1. zinc-blende MgTe: DFT-r2SCAN average volume per atom 33.8 Å³/atom [experiment: MgTe (P63mc): volume = 33.00 Å³/atom (diffraction)]
2. Pb4(CO3)I6·H2O (space group P21/m, #11): r2SCAN+rVV10 average volume per atom 24.8 Å³/atom
3. BeHgSi2P4 (space group I-4): DFT-HSE06 average volume per atom 18.7 Å³/atom
4. tantalum aluminum carbide (Ta8Al16C21) (space group Cm, #8), spin-paired calculation: DFT-r2SCAN average volume per atom 11.2 Å³/atom
5. manganese germanide (Mn2Ge) (space group P63/mmc, #194): DFT-r2SCAN average volume per atom 14.8 Å³/atom
6. silver gallium oxide (AgGaO2) (space group Pna21, #33): r2SCANh average volume per atom 13.6 Å³/atom [experiment: volume = 13.59 Å³/atom (293 K, diffraction)]
7. BaMo(PO4)2 (space group P-1): r2SCAN+U average volume per atom 14.2 Å³/atom [experiment: BaMo(PO4)2 (C2/m): volume = 14.06 Å³/atom (diffraction)]
8. η-MgZn2: DFT-r2SCAN average volume per atom 16.1 Å³/atom [experiment: volume = 16.23 Å³/atom (diffraction)]